Calculated properties

[r2SCAN] Bi2GeO5 in Cmc21, No. 36: hole effective mass in the heaviest direction = 5.97 m_e, energy separation between the highest and second-highest valence bands at the VBM k-point = 0.49 eV, minimum energy separation to the next conduction band for states near the CBM = 1.10 eV, smallest energy separation to the next band among states near the valence band maximum = 0.26 eV
[DD-r2SCANH with spin-orbit coupling] RbTlO4C in Pm, No. 6: DD-r2SCANH minimum direct gap minus fundamental gap = 0.62 eV
[r2SCAN+rVV10] GaNdSb2 in C2221, No. 20 (remark: 4f moments left out): magnetic moment = 0.00 Bohr magnetons per atom
[r2SCAN] uranyl sulfate in P31, No. 144 (remark: without LO-TO splitting): highest-frequency Γ mode without LO–TO splitting = 1234 1/cm
[r2SCAN+rVV10] uranyl tellurite in Ama2, No. 40: average volume per atom = 16.9 Å3/atom; vs experimental value: UTeO5 (Pca21): volume 15.30 Å³/atom (diffraction)
[r2SCAN+D4] BiYS2I2 in Pmm2, No. 25: formation energy = -1.27 eV per atom
[r2SCAN with spin-orbit coupling] Hg2GeSe4 in I-4, No. 82: E_inv (r2SCAN, negative for inverted bands) = 0.77 eV
[r2SCAN] alpha-titanium(III) oxide: density = 4.63 g/cm^3, cohesive energy E_c = 6.74 eV per atom, DOS at E_F = 0.214 per eV per atom; vs experimental value: density 4.6 g/cm³ (trigonal), cohesive energy 6.641 eV per atom (heats of formation)